Computed values

At the GFN1-xTB (tight binding) level, tungsten diselenide (#187) (-1.5% biaxial strain in the (0001) plane) (remark: doubtful: it relaxed to a cell whose proportions differ from the given one's by over 8%) shows a directionally averaged hole effective mass (harmonic mean) of 1.200 m_0, an energy difference ΔE with respect to the unstrained lattice of 5.517 meV per atom and a mean in-plane stress σ∥ (positive = tensile) of -3.116 GPa. Experimentally, WSe2 (1H monolayer, P63/mmc) has a hole mass of 0.4 m_e (monolayer, doped, scanning SET compressibility).
According to PBEsol, ordered Na₀.₈Li₀.₂I (#166) (-1% biaxial strain in the (11-20) plane) has a directionally averaged hole effective mass (harmonic mean) of 0.798 m_0, an energy difference ΔE with respect to the unstrained lattice of 0.676 meV per atom and a mean in-plane stress σ∥ (positive = tensile) of -0.333 GPa.
At the r2SCAN level, Cd2Al2SiGeO8F2 (C2) shows a directionally averaged hole effective mass (harmonic mean) of 3.781 m_0, a G_VRH of 67.19 GPa, an isotropic Young's modulus in the Voigt–Reuss–Hill (VRH) scheme of 174.0 GPa, a Hill-averaged Poisson ratio of 0.295 and a polycrystalline longitudinal sound velocity of 6.674 km s⁻¹.
According to PBEsol, ordered Mg₀.₂₅Cd₀.₂₅Hg₀.₅Se (#2) (+2.4% biaxial strain in the (010) plane, other dimensions held) has a directionally averaged hole effective mass (harmonic mean) of 0.787 m_0, an energy difference ΔE with respect to the unstrained lattice of 4.584 meV per atom and a mean in-plane stress σ∥ (positive = tensile) of 1.224 GPa.
At the vdW-DF level, carbon disulphide (#136) (+2.25% biaxial strain in the (001) plane, other dimensions held) (remark: doubtful) shows a directionally averaged hole effective mass (harmonic mean) of 1.117 m_0.
At the r2SCAN level, TiGeO₄ (#82) (+1.5% biaxial strain in the (001) plane, other dimensions held) (remark: doubtful) shows a directionally averaged hole effective mass (harmonic mean) of 3.211 m_0.
According to r2SCAN, InGaAl8As4P6 (Pm) (+1.5% biaxial strain in the (001) plane, other dimensions held) has a directionally averaged hole effective mass (harmonic mean) of 0.295 m_0, an energy difference ΔE with respect to the unstrained lattice of 6.077 meV per atom and a mean in-plane stress σ∥ (positive = tensile) of 2.899 GPa.
At the r2SCAN level, zinc hexafluorogermanate (#163) (remark: doubtful: two programs disagree under PBEsol) shows a directionally averaged hole effective mass (harmonic mean) of 5.485 m_0.
At the r²SCAN+rVV10 level, cubic perovskite PbSnO3 (Pm-3m) (remark: doubtful) shows a directionally averaged hole effective mass (harmonic mean) of 1.413 m_0.
According to GLLB-SC, ordered Cd₀.₃₇₅Zn₀.₆₂₅S₀.₅Se₀.₅ (#156) has a directionally averaged hole effective mass (harmonic mean) of 0.440 m_0.
According to rVV10, SiI₃F (#62) (at 4.5 GPa) (remark: doubtful) has a directionally averaged hole effective mass (harmonic mean) of 0.721 m_0.
According to r2SCAN, SbIn₃O₆ (#11) has a directionally averaged hole effective mass (harmonic mean) of 1.938 m_0.
At the r²SCAN+rVV10 level, alpha-germanium monoselenide (#62) (+0.75% uniaxial strain along [010]) (remark: doubtful) shows a directionally averaged hole effective mass (harmonic mean) of 1.256 m_0.
At the TASK level, C₄Cl₆ (#12) shows a directionally averaged hole effective mass (harmonic mean) of 2.366 m_0.
At the GLLB-SC level, Al5GaP5As (Pmm2) (+2.25% shear strain between [001] and [010]) shows a directionally averaged hole effective mass (harmonic mean) of 0.371 m_0.
According to PBEsol, matlockite-type BaFBr (#129) has a directionally averaged hole effective mass (harmonic mean) of 1.058 m_0.
At the LDA level, spinel CdGa2O4 (Fd-3m) (at 4 GPa) (remark: doubtful) shows a directionally averaged hole effective mass (harmonic mean) of 1.335 m_0.
At the optB88-vdW level, alpha-cadmium diphosphide (+2% biaxial strain in the (100) plane, other dimensions held) shows a directionally averaged hole effective mass (harmonic mean) of 0.600 m_0.
At the mBJ level, SrMg₂P₂O₈ (#148) (remark: doubtful) shows a directionally averaged hole effective mass (harmonic mean) of 3.412 m_0.
According to r2SCAN, ordered Hf₀.₂₅Zr₀.₂₅Ti₀.₅O₂ (#8) (-1.6% biaxial strain in the (001) plane) has a directionally averaged hole effective mass (harmonic mean) of 1.766 m_0, an energy difference ΔE with respect to the unstrained lattice of 5.428 meV per atom and a mean in-plane stress σ∥ (positive = tensile) of -3.760 GPa.
At the LDA level, YNaGe2S4 (P2/m) (remark: doubtful) shows a directionally averaged hole effective mass (harmonic mean) of 0.545 m_0.
At the BEEF-vdW level, ordered Mg₀.₆Zn₀.₄S₀.₄Te₀.₆ (#44) shows a directionally averaged hole effective mass (harmonic mean) of 0.439 m_0.
According to PBEsol, ordered Sc₀.₅Ga₀.₅N (#164) (on the lattice of InGaN2) has a directionally averaged hole effective mass (harmonic mean) of 0.546 m_0 and an optical transition energy (median) of 4.680 eV.
According to r²SCAN+rVV10, InAlWO₆ (#163) has a directionally averaged hole effective mass (harmonic mean) of 1.736 m_0.
At the LDA level, Ni2In-type barium fluoride shows a directionally averaged hole effective mass (harmonic mean) of 2.082 m_0.
At the PBEsol level, Ga₄AlAsN₆ (#146) shows a directionally averaged hole effective mass (harmonic mean) of 1.338 m_0.
At the LDA level, CH4N2Se (P21212) (at 2 GPa) (remark: doubtful) shows a directionally averaged hole effective mass (harmonic mean) of 0.973 m_0.
At the WC level, Ba2CoZnO2S2 (P3m1) shows a directionally averaged hole effective mass (harmonic mean) of 1.266 m_0 and a maximum spin magnetic moment on a single atom of 2.259 Bohr magnetons.
According to r2SCAN, Al4InGaP4As2 (Cm) (+4.5% uniaxial strain along [001]) has a directionally averaged hole effective mass (harmonic mean) of 0.264 m_0, an energy difference ΔE with respect to the unstrained lattice of 16.61 meV per atom and a uniaxial normal stress (compression negative) of 5.423 GPa.
According to r²SCAN+rVV10, C6H10F6N2Si (P2/c) (at 4 GPa) has a directionally averaged hole effective mass (harmonic mean) of 3.797 m_0.
According to PBEsol, K2Cu2TiSe4 (C222) has a directionally averaged hole effective mass (harmonic mean) of 0.949 m_0 and an optical transition energy (median) of 4.221 eV.
At the r2SCAN level, Pb5Se4Te (P-6m2) shows a directionally averaged hole effective mass (harmonic mean) of 0.298 m_0.